At the PBEsol level, F$_{6}$GaTl in R$\bar{3}$ shows a cell volume per atom of 13.7 Å^3/atom.

According to PET-MAD-S 1.6 (machine-learned potential), Hf$_{6}$N$_{6}$S$_{2}$Te in P$\bar{3}$1m has a K$_{0}$ of 160 GPa.

According to PET-OMat-S (machine-learned potential), BiLa$_{2}$Te in Pmmm has an energy relative to the ordered I41/amd structure of 3.624 meV/atom.

At the r2SCAN+D3(BJ) level, C22H14N2O2S in C2/c (+1.6% biaxial strain in the (100) plane, other dimensions held) shows a nearest-neighbor distance averaged over all atoms of 1.175 Å, a shortest center-to-vertex distance in the O coordination polyhedron of 1.434 Å and a maximum first-shell bond length around oxygen of 1.434 Å.

At the PBEsol level, Ga$_{4}$La$_{2}$ScZr in P4/mmm shows a formation energy of -0.56 eV/atom.

According to HSE06, Mn3Ge in Pm-3n (on the lattice of Mo3Ge) has a K$_{0}$ of 106 GPa. In the lab, unstrained Mn3Ge (hexagonal kagome, antiferromagnetic, P63/mmc) shows a bulk modulus of 65.9 GPa (single crystal, 300 K, resonant ultrasound spectroscopy).

At the r2SCAN-L level, Pt$_{4}$S$_{6}$Se$_{4}$Sn in P3m1 (at a pressure of 0.5 GPa) shows a calculated minimum direct band gap of 0.834 eV.

According to HSE06, BPt$_{2}$ in Pnnm (at a pressure of 16 GPa) has a DOS near E$_{F}$ (about ±0.2 eV) of 0.161 states/eV per atom.

According to PET-MAD-S 1.6 (machine-learned potential), Bi$_{5}$SY$_{6}$ in C2/m has a lowest Γ-point phonon frequency excluding acoustic modes (imaginary reported as negative) of 43.38 cm⁻¹.

At the SevenNet-0+D3(BJ) (machine-learned potential) level, MoS$_{2}$Se$_{2}$Te$_{2}$W$_{2}$ in P3m1 (ε$_{biax}$ = +1.5% in the (0001) plane) shows an E$_{strained}$ − E$_{unstrained}$ of 6.253 meV/atom and an average in-plane normal stress (+ tensile, − compressive) of 3.130 GPa.

At the r2SCAN+rVV10 level, Fr$_{2}$H$_{4}$Ni in I4/mmm (at a pressure of 4.5 GPa) shows a CBM effective mass of 0.41 m₀.

According to rVV10, C$_{18}$H$_{16}$S$_{2}$ in P2$_{1}$/c (at a pressure of 1.5 GPa) (remark: without LO-TO splitting) has an ω$_{max}$(Γ) of 3136 cm⁻¹.

At the r2SCAN level, ordered Cd$_{0.375}$Hg$_{0.25}$Zn$_{0.375}$S in P3m1 (-0.5% [0001] uniaxial strain) shows a CBM effective mass of 0.14 m₀.

At the r2SCAN level, Hf$_{2}$KLaO$_{6}$ in P4/mmm (constrained to the KLaTi$_{2}$O$_{6}$ lattice) shows a K$_{0}$ of 316 GPa.

At the PBEsol level, ordered Cd$_{0.5}$Hg$_{0.5}$Se in P4/mmm shows a C13 of 48.45 GPa, a C33 of 122.8 GPa, a C44 of 22.21 GPa, a polycrystalline Poisson's ratio ν (Hill average) of 0.334, a longitudinal wave speed c$_{L}$ in a polycrystal of 3.532 km/s and a v$_{t}$ (polycrystal) of 1.763 km/s.

According to PBEsol, 211 MAX phase AlCHf$_{2}$ has a formation energy of -0.73 eV/atom.

At the HSE06 level, GePSb$_{2}$Sc$_{4}$ in P$\bar{3}$m1 shows a DOS near E$_{F}$ (about ±0.2 eV) of 0.283 states/eV per atom.

At the PBEsol level, AgNi$_{3}$Sn$_{3}$ in Cm shows a lattice constant a of 12.02 Å, a unit-cell parameter b of 4.085 Å, a cell parameter along the c axis of 5.052 Å, a D$_{calc}$ of 9.021 g cm⁻³, a nearest-neighbor distance averaged over all atoms of 2.546 Å and an angle β between the conventional lattice vectors a and c of 108.2 °.

At the SOGGA11 level, B$_{4}$Ir$_{5}$Lu$_{2}$ in Fmmm shows a DOS near E$_{F}$ (about ±0.4 eV) of 0.267 states/eV per atom.

According to r2SCAN, Ag$_{2}$Au$_{3}$MgSc in C2 has a D$_{calc}$ of 11.27 g cm⁻³, a nearest-neighbor distance averaged over all atoms of 2.765 Å, a lattice constant a of 5.339 Å, a unit-cell parameter b of 9.879 Å, a cell parameter along the c axis of 5.501 Å and an angle β between the conventional lattice vectors a and c of 117.2 °.

According to PBEsol, CoLaSi$_{2}$ in Cmcm has a DOS near E$_{F}$ (about ±0.2 eV) of 0.583 states/eV per atom, a spin polarization ratio near the Fermi energy of 21.51 % and a maximum local spin moment of 0.426 Bohr magnetons.

According to HSE06, Cd5MgSe4Te2 in P3m1 has a cell volume per atom of 30.6 Å^3/atom.

According to PBEsol, Pd4NiIr in Amm2 has a DOS near E$_{F}$ (about ±0.2 eV) of 1.876 states/eV per atom, a spin polarization ratio near the Fermi energy of -33.86 % and a maximum local spin moment of 0.881 Bohr magnetons.

At the N12 level, W2Mo8AlNi in P-1 shows a calculated bandgap energy of 0.00 eV.